{"formula": "LiI", "sg": "Fm-3m", "xc": "PBEsol", "calculated smallest direct gap [eV]": 4.351, "experiment": "optical gap = 5.94 eV (lowest exciton peak)"}
{"formula": "2H-S2Sn", "case": "under biaxial strain of -1% in the (0001) plane", "xc": "GW (G0W0 from PBE)", "calculated band gap [eV]": 2.1, "experiment": "S2Sn (P-3m1): band gap = 2.21 eV (single crystal, grown by chemical vapor transport)"}
{"formula": "infinite-layer CaCuO2", "xc": "r2SCAN", "resistivity times mean free path, ρλ (in the basal plane) [10⁻¹⁶ Ω m²]": 12.42, "resistivity times mean free path, ρλ (along c) [10⁻¹⁶ Ω m²]": 941.5}
{"formula": "Mg4TlAg3", "sg": "Im-3m", "xc": "RPBE", "volume [Å³ per atom]": 21}
{"formula": "delta-Pd2Al3", "sg": "P-3m1", "xc": "PBEsol", "resistivity at 300 K [μΩ cm]": 6}
{"formula": "LiNa7Se4", "sg": "No. 215", "xc": "PET-OMAD-S (machine-learned potential)", "shear modulus (Hill average) [GPa]": 13.89, "Young's modulus (Hill average) [GPa]": 35.28, "highest zone-centre vibration of the computed cell [cm⁻¹]": 253.0, "energy of mixing from Li2Se and Na2Se in the Fm-3m structure [meV/atom]": 18.83, "Poisson's ratio (Hill average)": 0.270, "longitudinal speed of sound in a polycrystal [km/s]": 4.058}
{"formula": "3C-CSi", "case": "at 6 GPa", "xc": "PBE", "mean electron mass [electron masses]": 0.29, "experiment": "CSi (zincblende, F-43m) at ambient pressure: electron mass = 0.31 m_e"}
{"formula": "Al4NiOs3", "sg": "No. 229", "xc": "PBEsol", "density [g/cm³]": 11.67, "mean distance to the nearest neighbour [Å]": 2.573, "lattice constant a [Å]": 5.942, "mean distance from Os to its 8 nearest neighbours [Å]": 2.573, "mean distance from Ni to its 8 nearest neighbours [Å]": 2.573}
{"formula": "beta1-Cu3Al", "sg": "Fm-3m", "case": "+0.8% biaxial strain in the (001) plane", "xc": "PBE", "density of states within about 0.2 eV of the Fermi level [states/eV per atom]": 0.263, "mean Fermi velocity [10⁵ m/s]": 11.92}
{"formula": "tetragonal F2Zn", "case": "under biaxial strain of +3% in the (001) plane", "xc": "PBEsol", "volume [Å³ per atom]": 12, "experiment": "unstrained F2Zn (P42/mnm): volume = 11.56 Å³/atom (293 K, diffraction)"}
{"formula": "Al2C2TiW3", "sg": "No. 156", "xc": "r2SCAN", "density of states within about 0.2 eV of the Fermi level [states/eV per atom]": 0.404, "shear modulus (Hill average) [GPa]": 118.7, "Young's modulus (Hill average) [GPa]": 297.4, "elastic constant C11 [GPa]": 325.2, "elastic constant C12 [GPa]": 83.36, "elastic constant C13 [GPa]": 167.7}
{"formula": "Zr2VCN2", "sg": "I4mm", "case": "on the lattice of Ti2VCN2", "xc": "PBEsol", "density of states within about 0.2 eV of the Fermi level [states/eV per atom]": 0.392, "Drude plasma energy (mean over directions) [eV]": 5.800, "Drude plasma energy (in the basal plane) [eV]": 6.599, "Drude plasma energy (along c) [eV]": 3.719, "resistivity times mean free path, ρλ (mean over directions) [10⁻¹⁶ Ω m²]": 8.083, "resistivity times mean free path, ρλ (in the basal plane) [10⁻¹⁶ Ω m²]": 6.399}
{"formula": "Ag3Fe", "sg": "No. 221", "xc": "MACE-MPA-0 (machine-learned potential)", "remark": "not the ground state", "shear modulus (Hill average) [GPa]": 30.75, "Young's modulus (Hill average) [GPa]": 83.24, "highest zone-centre vibration of the computed cell [cm⁻¹]": 168.1, "energy of mixing from Ag and Fe in the Fm-3m structure [meV/atom]": 324.2, "Poisson's ratio (Hill average)": 0.353, "longitudinal speed of sound in a polycrystal [km/s]": 3.798}
{"formula": "CsCl-type AgLu", "xc": "r2SCAN", "density of states within about 0.2 eV of the Fermi level [states/eV per atom]": 0.542, "mean Fermi velocity [10⁵ m/s]": 6.537, "shear modulus (Hill average) [GPa]": 36.23, "Young's modulus (Hill average) [GPa]": 94.68, "elastic constant C11 [GPa]": 119.0, "elastic constant C12 [GPa]": 62.80}
{"formula": "AlCaHSi", "sg": "No. 156", "xc": "LDA", "remark": "doubtful: the gap is so narrow that the bands may be crossed or inverted", "calculated smallest direct gap [eV]": 1.083}
{"formula": "BeSO4", "sg": "I-4", "case": "-2.4% biaxial strain in the (001) plane", "xc": "GLLB-SC", "remark": "doubtful", "hole mass (harmonic mean over directions) [m_e]": 3.779}